We ran revTPSS on VCrB2 (Amm2) (biaxially strained by +2.25% in the (001) plane) and found that its density of states N(E) averaged over approximately EF ± 0.2 eV is 0.579 states/eV per atom and its average electron speed at the Fermi level is 3.387 10⁵ m/s.
We ran DFT (r2SCAN) on PdNi4Cu4In3 (P3m1) (under 6 GPa pressure) and found that its density of states N(E) averaged over approximately EF ± 0.4 eV is 0.488 states/eV per atom.
When tungsten disulfide (WS2) (P-6m2) is calculated with HSE06+D3, the calculated bandgap energy is 2.01 eV. In the lab, WS2 (P-6m2) shows an optical gap of 2.0 eV (film, 1 layer, photoluminescence).
When Ca7Sb3O2 (I4/mmm) (using the Ca7Bi3O2 cell parameters) is calculated with DFT-PBEsol, the density of states N(E) averaged over approximately EF ± 0.4 eV is 0.415 states/eV per atom, the Hill-averaged shear modulus GH is 26.71 GPa, the Young's modulus (Voigt–Reuss–Hill average) is 66.46 GPa, the elastic tensor component C11 is 87.28 GPa, the elastic tensor component C12 is 32.01 GPa and the elastic tensor component C13 is 31.21 GPa.